hexagonal lanthanum oxide, -1.5% (112̄0) biaxial strain
functional: PBEsol
remark: without LO-TO splitting
ω_max(Γ): 445 cm-1
experiment: unstrained La2O3 (P-3m1): highest zone-centre phonon = 408 cm⁻¹ (single crystal, Raman spectroscopy)

La₂RuInO₆ (space group I4/m)
functional: PBEsol
density of electronic states g(E) within roughly 0.2 eV on either side of the Fermi level: 0.545 states/eV per atom
spin polarization near the Fermi level: -97.76 %
highest spin moment of any atom: 0.745 Bohr magnetons

V₂NiSi₆ (space group Immm)
functional: PBEsol
V/N: 14.0 Å^3/atom

SiO₂ (silica) (space group P6₄22), -2.4% (0001) biaxial strain
functional: PBE+D3
remark: doubtful
directional harmonic mean hole mass ⟨1/mh*⟩⁻¹: 2.107 m₀

ZrGe₃O₈ (space group P2/m)
functional: rigid-ion Morse (force field)
remark: without LO-TO splitting
ω_max(Γ): 969 cm-1

LaYAl₂O₆ (space group Imm2), -1.5% strain applied along the [001] axis
functional: PBEsol
V/N: 10.4 Å^3/atom

PrBiTe2Cl2 (space group P4mm), +0.5% uniaxial strain along [110]
functional: PBE+D3(BJ)
remark: doubtful: the cells may be in different spin or electronic states, so their differences needn't come from the stated change
calculated energy gap: 0.00 eV

MoNbCrN3 (space group Imm2)
functional: optB88-vdW
density of electronic states g(E) within roughly 0.2 eV on either side of the Fermi level: 0.435 states/eV per atom
spin polarization near the Fermi level: 23.14 %
highest spin moment of any atom: 2.526 Bohr magnetons

BiSbTe3 (space group R-3m), +3% uniaxial strain along [1-100]
functional: PBE+D3(BJ)
lattice constant a: 4.420 Å
c: 59.33 Å
D_calc: 7.216 g/cm^3
mean nearest-neighbor separation: 3.075 Å
distance from antimony to the closest atom in its first coordination shell: 3.020 Å
largest Sb–ligand distance in the first coordination shell: 3.178 Å

FeBiO3 (space group Pm-3m)
functional: PBEsol
density of electronic states g(E) within roughly 0.2 eV on either side of the Fermi level: 0.522 states/eV per atom
spin polarization near the Fermi level: -62.43 %
highest spin moment of any atom: 2.240 Bohr magnetons
experiment: FeBiO3 (R3c): ordered moment = 3.75 μB (for Fe)

VPt₂Si₃ (space group Pmc2₁)
functional: r²SCAN
lattice constant a: 3.474 Å
length of lattice vector b: 9.094 Å
c: 5.427 Å
D_calc: 10.17 g/cm^3
mean nearest-neighbor separation: 2.430 Å

ordered InP₀.₅Sb₀.₅ (space group P3m1), -0.5% (112̄0) biaxial strain
functional: PBEsol
remark: doubtful: the k-mesh, or the interpolation on it, may be too coarse
density of electronic states g(E) within roughly 0.2 eV on either side of the Fermi level: 0.059 states/eV per atom

VMoS₂Se₂ (space group P6̄m2), under an applied pressure of 4.5 GPa
functional: r2SCAN+rVV10
density of electronic states g(E) within roughly 0.2 eV on either side of the Fermi level: 0.071 states/eV per atom
spin polarization near the Fermi level: -41.86 %
highest spin moment of any atom: 1.027 Bohr magnetons

InBPAs (space group Pm)
functional: r²SCAN
remark: doubtful: it includes the strain energy of another functional's geometry
E_form: 0.05 eV per atom

beta-beryllium oxide
functional: r²SCAN
remark: doubtful: it includes the strain energy of another functional's geometry
energy relative to wurtzite: 15.93 meV atom⁻¹

BaYMn2O5 (space group P4/mmm), +2.4% uniaxial strain along [001]
functional: PBEsol
remark: not the ground state
density of electronic states g(E) within roughly 0.2 eV on either side of the Fermi level: 0.260 states/eV per atom
spin polarization near the Fermi level: 23.97 %
highest spin moment of any atom: 3.635 Bohr magnetons
strain-induced change in total energy: 1.914 meV atom⁻¹
uniaxial tensile stress (negative in compression): 2.547 GPa
experiment: unstrained BaYMn2O5 (P4/nmm): ordered moment = 2.91 μB (for Mn, powder neutron diffraction)